Calculated properties

At the HSEsol level, SnTe4Zr (#36) shows a cell volume per atom of 31.3 Å³ per atom.

According to r2SCAN+rVV10, As2CuIn3Se2 (#115) has a cell volume per atom of 26.2 Å³ per atom.

At the r2SCAN+D4 level, AuGeTe (#164) shows a cell volume per atom of 24.7 Å³ per atom.

At the DFT (r2SCAN) level, Er3Ni3Cu (Cmcm) shows a cell volume per atom of 17.7 Å³ per atom.

In experiments on Al2O3 (Pna21), the volume is 8.97 Å³/atom (diffraction). At the DFT (r2SCAN) level, alumina (Al2O3) (#33) shows a cell volume per atom of 9.0 Å³ per atom.

According to r2SCAN+U+rVV10, Cl2ITi (#2) has a cell volume per atom of 29.4 Å³ per atom.

According to DFT (r2SCAN), Nb5Bi (Cmmm) has a cell volume per atom of 19.0 Å³ per atom.

According to DFT (r2SCAN), CuIr2Te4 (Fd-3m) has a cell volume per atom of 24.2 Å³ per atom.

Measurements on CuGaSe2 (I-42d) find a volume of 21.76 Å³/atom (293 K, diffraction). At the hybrid DFT (HSE06) level, chalcopyrite copper gallium diselenide shows a cell volume per atom of 22.2 Å³ per atom.

According to DFT (r2SCAN), AgAs2Ga3Se2 (#115) has a cell volume per atom of 23.9 Å³ per atom.

At the r2SCAN+rVV10 level, GaIn7P8 (#216) shows a cell volume per atom of 24.8 Å³ per atom.

At the r2SCAN+rVV10 level, InSbS3 (P21/m) shows a cell volume per atom of 24.0 Å³ per atom.

As measured, CaN2Ti (Pmmn) has a volume of 13.41 Å³/atom (293 K, diffraction). At the r2SCAN+rVV10 level, CaN2Ti (#129) shows a cell volume per atom of 13.3 Å³ per atom.

At the r2SCAN+rVV10 level, In3SbTe2 (I4/mmm) shows a cell volume per atom of 28.8 Å³ per atom.

According to DFT (r2SCAN), Sr2Pd6As5 (I4/mmm) has a cell volume per atom of 19.1 Å³ per atom.

Measurements on ZnIn2Se4 (I-4) find a volume of 26.60 Å³/atom (diffraction). According to r2SCAN+rVV10, zinc indium selenide (ZnIn2Se4) (#82) has a cell volume per atom of 26.8 Å³ per atom.

According to hybrid DFT (HSE06), CdMgP4Si2 (#82) has a cell volume per atom of 21.0 Å³ per atom.

Experiment gives Cu3Fe4O12Tm (Im-3) a volume of 9.76 Å³/atom (300 K, diffraction). According to DFT (r2SCAN), quadruple perovskite Cu3Fe4O12Tm has a cell volume per atom of 9.6 Å³ per atom.

According to r2SCAN+rVV10, KO2Sn (#14) has a cell volume per atom of 17.4 Å³ per atom.

According to r2SCAN+rVV10, Ga2Ge2O7 (C2/c) has a cell volume per atom of 11.9 Å³ per atom.

At the DFT (r2SCAN) level, Mo4Ta (#139) shows a cell volume per atom of 16.1 Å³ per atom.

At the r2SCANh level, MoN2Zn (#186) shows a cell volume per atom of 10.4 Å³ per atom.

In experiments on TaN (P-62m), the volume is 11.34 Å³/atom (diffraction). According to DFT (r2SCAN), tantalum nitride (TaN) (#189) has a cell volume per atom of 11.4 Å³ per atom.

At the r2SCAN+rVV10 level, Be2PSb3Si2 (#5) shows a cell volume per atom of 22.2 Å³ per atom.